At the PBEsol level, RuRhGa₂ (P4/mmm, No. 123) shows a V/N of 13.3 Å³/atom.
At the PBEsol level, hexagonal Pd2Ge (P-62m) (+4.5% biaxial strain in the (10-10) plane, other dimensions held) shows a mean distance to the closest neighbouring atom of 2.565 Å, a shortest Ge–neighbor distance in the first coordination shell of 2.510 Å and a longest Ge bond length in the first coordination shell of 2.886 Å.
According to r²SCAN, CSi₂O₆ (C2, No. 5) has a theoretical density of 2.946 g/cc, a mean distance to the closest neighbouring atom of 1.483 Å, a length of lattice vector a of 7.556 Å, a unit-cell edge length b of 4.822 Å, a unit-cell parameter c of 5.081 Å and a β (conventional cell) of 91.04 °.
According to EAM (force field), W₄Mo (R-3m, No. 166) (+2% biaxial strain in the (0001) plane, other dimensions held) has an elastic strain energy of 26.00 meV atom⁻¹ and a direction-averaged in-plane stress σip (positive for tension) of 12.50 GPa.
According to GFN1-xTB (tight binding), NbW₃S₈ (P-6m2, No. 187) (-1% biaxial strain in the (0001) plane) has a DOS within ~0.4 eV of EF of 0.259 states/eV per atom, an elastic strain energy of 2.188 meV atom⁻¹ and a direction-averaged in-plane stress σip (positive for tension) of -2.215 GPa.
According to vdW-DF-cx, PbMnCl6 (Pmma) (remark: doubtful: it includes the strain energy of another functional's geometry) has an enthalpy of formation of -0.89 eV atom⁻¹.
According to PBE, FeCo₂CSn (P4/mmm, No. 123) (-0.75% biaxial strain in the (001) plane) (remark: doubtful) has a DOS within ~0.2 eV of EF of 0.609 states/eV per atom.
According to SCAN, D03 Fe₃Si has a net magnetic moment μ of 1.56 μB/atom. When Fe3Si (Fm-3m) is measured, the saturation moment per atom is 1.2 μB (saturation magnetization).
According to LDA, Au₃AgIn (P3m1, No. 156) (-2% biaxial strain in the (0001) plane) (remark: doubtful) has an elastic strain energy of 9.059 meV atom⁻¹.
At the PET-OMat-S (machine-learned potential) level, NiCu₂Zn (P4/mmm, No. 123) shows a V/N of 11.9 Å³/atom. In experiments on it, the volume is 12.01 Å³/atom (diffraction).
According to PET-OMat-S (machine-learned potential), HfZr2NbO8 (P-4m2) has a shear modulus (VRH average) of 50.48 GPa, a Young's modulus E in the Hill approximation of 137.5 GPa, an elastic stiffness c11 of 344.9 GPa, an elastic stiffness c12 of 207.1 GPa, an elastic stiffness c13 of 54.48 GPa and an elastic stiffness c33 of 249.5 GPa.
At the rigid-ion Morse (force field) level, SrAl2ZrO6 (P4/mmm) (at 4 GPa) shows a V/N of 10.0 Å³/atom.